Simulation summary

compound, symmetry, case, expt., theory, volume [Å³/atom]
Al0.756In0.244Sb, No. 216, substitutionally disordered alloy, -, r2SCAN+rVV10, 30.4
trigonal BiF3, -, -, "BiF3 (Fm-3m): volume 12.10 Å³/atom (295 K, diffraction)", r2SCAN meta-GGA, 12.8
Zr0.5Al0.5B2, No. 191, substitutionally disordered alloy, -, r2SCAN meta-GGA, 9.5
Co21Ga1.5Hf0.5B6, No. 225, substitutionally disordered alloy, -, r2SCAN meta-GGA, 9.8
LaSb0.489P0.511, Fm-3m, random alloy, -, r2SCAN+rVV10, 31.1
Cu4FeGe2S7, C2, -, -, r2SCAN meta-GGA, 18.3
W0.5Ta0.5B, No. 63, substitutionally disordered alloy, -, r2SCAN meta-GGA, 10.8
Ba2Gd2O5, No. 99, -, -, r2SCAN meta-GGA, 18.9
K2NaH2IO6·4H2O, No. 2, -, volume 10.39 Å³/atom (diffraction), r2SCAN+rVV10, 10.0
BaMgF4, No. 36, -, "volume 14.44 Å³/atom (100 K, diffraction)", r2SCAN meta-GGA, 14.5
V3.5Ti0.5O7, No. 1, substitutionally disordered alloy, -, r2SCAN+U, 10.2
Sc3SeS2, No. 71, -, -, r2SCAN meta-GGA, 18.6
Ir0.367Ga0.633As, No. 216, substitutionally disordered alloy, -, r2SCAN meta-GGA, 21.9
AgAlS0.208Te1.792, No. 122, substitutionally disordered alloy, -, r2SCAN+rVV10, 29.1
Ti2Al0.75In0.25C, No. 194, substitutionally disordered alloy, -, r2SCAN meta-GGA, 14.2
SbTe2Se6, C2/m, -, -, r2SCAN+rVV10, 27.4
Cu0.125Ni0.875O, No. 225, substitutionally disordered alloy, -, r2SCAN+U, 9.2
V0.5Al1.5O3, R-3c, random alloy, -, r2SCAN+U, 8.9
Pd0.75Ni2.25B, No. 62, substitutionally disordered alloy, -, r2SCAN meta-GGA, 10.1
Mg2Mn(PO4)2, No. 14, -, volume 12.46 Å³/atom (diffraction), r2SCAN+U, 12.7
BaSr2Zn2Ga2, R-3m, -, -, r2SCAN+rVV10, 31.5
La2MgRh0.5Ti0.5O6, P21/c, random alloy, -, r2SCAN meta-GGA, 12.3
Sc0.35Y0.65VO4, No. 88, substitutionally disordered alloy, -, r2SCAN meta-GGA, 11.3
CdMn2Br6, No. 162, -, -, r2SCAN+U+rVV10, 27.5